crystal	symmetry	system	measured	theory	result
gallium(III) phosphide (GaP)	-	(110)-oriented surface, 5.8-Å-thick slab	electron affinity 3.74 eV ((110) face, photoemission ionisation energy less the band gap)	PBEsol	electron affinity 5.09 eV
CoC2N2S2	C2/m	-	ordered moment 3.018 μB (for Co, 1.5 K, powder neutron diffraction)	r²SCAN+rVV10	largest spin moment on one atom 0.890 μB